DFT results

Within PET-OMAD-S (machine-learned potential), Ca₅As₃H (P6₃/mcm, #193) is found to have a volume of 22 Å³/atom. Eu₂ZnGe₂O₇ (P-42₁m, #113) was studied in PBE+U, where its volume equals 15 Å³/atom. Within DFT-PBE, TiSiC₂ (P6₃mc, #186) (-1% (0001) biaxial strain) is found to have a volume of 12 Å³/atom. Within PET-OMat-S (machine-learned potential), molybdenum iridium oxide (Mo₃IrO₈) (R-3, #148) (-2.4% (0001) biaxial strain) is found to have a volume of 10 Å³/atom. Within DFT (r2SCAN), tantalum tungsten arsenide (TaWAs₂) (Pmm2, #25) (-3.6% (100) biaxial strain) is found to have a volume of 16 Å³/atom. Within DFT (r2SCAN), rock-salt ScS (Fm-3m) is found to have a volume of 18 Å³/atom. Experiment gives ScS (Fm-3m) a volume of 17.23 Å³/atom (diffraction). barium titanium niobium oxide (Ba₂TiNbO₆) (P4/mmm, #123) (+1% [100] uniaxial strain) was studied in vdW-DF-cx, where its volume equals 13 Å³/atom. cobalt palladium silicide (CoPdSi₂) (P2₁, #4) (-2.4% [100] uniaxial strain) was studied in DFT-PBEsol, where its volume equals 12 Å³/atom. In8P5As3 (Pm) was studied in SevenNet-l3i5 (machine-learned potential), where its volume equals 28 Å³/atom. Within DFT-PBEsol, PdNi3Ge2Si2 (Pm) (-1.5% biaxial strain in the (001) plane) is found to have a volume of 13 Å³/atom. Within DFT-PBE, barium strontium titanium oxide (BaSrTi₂O₆) (P4/mmm, #123) (+1.2% (100) biaxial strain) is found to have a volume of 13 Å³/atom. MnFe₂ intermetallic (P-3m1, #164) (-1.5% (10-10) biaxial strain) was studied in SevenNet-0 (machine-learned potential), where its volume equals 11 Å³/atom. Within PET-OMat-S+D3(BJ) (machine-learned potential), In₂GaAl₃P₂N₄ (P1, #1) (+1.2% (001) biaxial strain) is found to have a volume of 15 Å³/atom. Within DFT-PBE, barium strontium manganese oxide (BaSrMn₂O₆) (P-6m2, #187) (remark: not the ground state) is found to have a volume of 13 Å³/atom. Within DFT-PBEsol, Cu₃PSb (Pmm2, #25) is found to have a volume of 17 Å³/atom. Within MACE-MPA-0 (machine-learned potential), strontium tin sulfide (SrSnS₂) (Pmm2, #25) is found to have a volume of 27 Å³/atom.